compound, space group, system, method, remark, result, experiment
fcc NiH, -, "(001) slab, film thickness 9.2 Å", GGA-PBEsol, -, surface energy 1.57 J/m^2, -
Be2MgAs2, "P-3m1, trigonal", "(11-20) slab, film thickness 15.1 Å", PET-OMAD-S (machine-learned potential), -, surface energy 0.83 J/m^2, -
anatase TiO2, -, -, GGA-PBEsol, -, lattice parameter along the a axis 3.773 Å; length of lattice vector c 9.552 Å; mass per unit volume 3.902 g/cm^3; mean distance to the closest neighbouring atom 1.929 Å; minimum atomic pair distance r_min 1.929 Å, "a = 3.782, c = 9.502 Å (anatase, single crystal, diffraction), density = 3.89 g/cm³ (anatase)"
cuprite-type Ag2O, "Pn-3m, cubic", -, GGA-PBE, doubtful: it includes the strain energy of another functional's geometry, formation enthalpy -0.06 eV/atom, "formation enthalpy = -7.2 kcal/mol (cubic, 298 K)"
Zn6As2PBr3, P1, -, GGA-PBEsol, -, P–neighbour distance averaged over the 4 closest atoms 2.299 Å, -
WSSe, "R3m, rhombohedral", -, PBE+D3(BJ), -, lattice parameter along the a axis 3.218 Å; length of lattice vector c 18.53 Å; mass per unit volume 8.840 g/cm^3; mean distance to the closest neighbouring atom 2.451 Å; W–neighbour distance averaged over the 6 closest atoms 2.471 Å, -
MgPb2S2Se, C2/m, "neutral Mg vacancy, 30-atom cell, from the pure elements", GGA-PBEsol, doubtful: it includes the strain energy of another functional's geometry, defect formation energy 3.52 eV, -
BiIn, "P4/nmm, tetragonal", -, MS2, -, DOS within ~0.2 eV of EF 0.276 states/eV per atom; avg. Fermi velocity vF 6.575 10⁵ m/s, -